First-principles data

Formula	Space group	Case	Functional	Calculated band gap [eV]	experiment
CdHgSSe	Ima2	+1% biaxial strain in the (001) plane	B3LYP	1.11	-
rhombohedral ordered Mg0.25Cd0.75S0.25Te0.75	R3m	-	LDA	0.47	-
orthorhombic AuCs3Ge4	Pmmn	biaxially strained by +2.4% in the (001) plane	HSE06@PBE	1.31	-
orthorhombic PdIrSi2	Pmc21	-	r²SCAN	0.00	-
Hf2NbTe6	P-31m	P-31m order with 33% unlike pairs	LDA	0.00	-
CaLu2ZrO6	R3	-	PBEsol	4.39	-
tetragonal SnTiSr3O7	I4mm	-	HSEsol	3.51	-
cubic SnNi3	Fm-3m	-	HSEsol	0.00	SnNi3 (P63/mmc): band gap 0 eV (metallic, no gap)
BiInSb2Te6	Imm2	+1.2% shear strain between [001] and [010]	r²SCAN	0.00	-
BaCaZn2	R3m	-	PBEsol	0.00	-
Be3Zn3S4Te2	P3m1	-1.5% biaxial strain in the (0001) plane	r2SCANh	2.40	-
orthorhombic ordered Mg0.4Zn0.6O	Imm2	biaxially strained by -4.5% in the (001) plane	HSE06@PBE	3.37	Mg0.4Zn0.6O (alloy, wurtzite, P63mc): optical gap 4.35 eV (film, 298 K, approximate, excitonic absorption edge, barrier layers, optical transmittance)
CaPbTi2O6	P4mm	-	r2SCAN0	4.30	-
monoclinic CH7P7O4	Pc	biaxially strained by -1% in the (100) plane	HISS	2.20	-
hexagonal IrCsS2	P63/mmc	-	HISS	2.83	-
monoclinic C6H14O5	C2	pressurized to 3 GPa	rVV10	5.71	-
CdHg3ZnSe5	Imm2	-	rMS-RPBEl	0.00	-
monoclinic UCs2O2I4	C2/m	-	PBEsol+U	1.86	-
CaY3Al8	R3m	-2% biaxial strain in the (0001) plane	TASK	0.00	-
monoclinic Al8C2S7O	Cm	biaxially strained by -1.5% in the (010) plane	MS-PBEl	2.72	-
rhombohedral NaBrF2	R-3m	biaxially strained by -3.6% in the (0001) plane	LDA	1.06	-
hexagonal In3AgAu3Pd2	P-62m	pressurized to 5 GPa	vdW-DF3-opt1	0.00	-
Pb4GeS2Se3	R-3m	-1.5% biaxial strain in the (11-20) plane, other dimensions held	HISS	0.63	-
monoclinic ordered Cd2Sn0.5Si0.5O4	P2/m	-	DD-RSH-CAM	3.04	-
orthorhombic PtNiTi2	Pmm2	pressurized to 2 GPa	HSE03+SOC	0.00	-
orthorhombic BiCu2Ba2As	Pmma	-	r²SCAN	0.00	-
orthorhombic AgMg2F5	Cmcm	biaxially strained by -1% in the (001) plane	HSE06	4.33	-
monoclinic CdLi2Te2	P21/m	-	r2SCAN+rVV10	0.78	-
cubic ordered K0.75Na0.25NbO3	Im-3m	-	HSE06	2.85	-
N-Nb2O5	C2/m	biaxially strained by -2% in the (001) plane	r²SCAN	2.31	unstrained Nb2O5 (U3O8 type): band gap 3.3 eV
monoclinic VMo3S2Se6	Pm	-	mBEEF	0.00	-
rhombohedral AuIrBa2	R3m	-	SCAN	0.00	-